DFT results

MACE-MPA-0 (machine-learned potential) predicts that Ga3Al3P2Sb4 (space group No. 156) has a formation energy of -0.20 eV/atom. HISS predicts that Ti4CN3 (space group No. 164) has a theoretical band gap of 0.00 eV. r2SCAN+rVV10 gives PbAt2 (space group No. 186) (uniaxial strain ∥ [11-20]: -1.2%) a theoretical band gap of 1.85 eV. DFT-PBEsol gives HfV5 (space group No. 164) a volume of 14.3 Å³/atom. DFT (LDA) predicts that VIr (space group No. 11) (remark: doubtful) has a volume of 13.3 Å³/atom. In the lab, VIr (P4/mmm) shows a volume of 14.00 Å³/atom (diffraction). r2SCAN+D3(BJ) predicts that monoclinic indium(II) selenide (shear strain of +3.38% between the [010] and [100] directions) has a mean distance to the nearest neighbour of 2.679 Å, a shortest distance from Se to its first shell of neighbours of 2.679 Å and a longest distance from Se to its first shell of neighbours of 2.688 Å. MGGAC gives WSi5C6 (space group No. 21) a density of states within about 0.4 eV of the Fermi level of 0.393 states/eV per atom. DFT-r2SCAN predicts that Ti2Co (space group No. 139) (external pressure of 4 GPa) has a lattice constant a of 2.978 Å, a lattice constant c of 9.510 Å, a density of 6.092 g/cm³, a mean distance to the nearest neighbour of 2.571 Å, a shortest distance from Co to its first shell of neighbours of 2.571 Å and a longest distance from Co to its first shell of neighbours of 2.571 Å.